CaPtGa (Pnma): calculated and measured properties

### Volume
| source | value | notes |
|---|---|---|
| PBE | 20.31 Å³/atom | calculated |
| r2SCAN+rVV10 | 19.54 Å³/atom | calculated |
| PET-OMAD-S (machine-learned potential) | 19.41 Å³/atom | calculated |
| PBEsol | 19.41 Å³/atom | calculated |
| r2SCAN | 19.8 Å³/atom | calculated |
| PET-OMat-S (machine-learned potential) | 20.4 Å³/atom | calculated |
| measured | 20.14 Å³/atom | diffraction |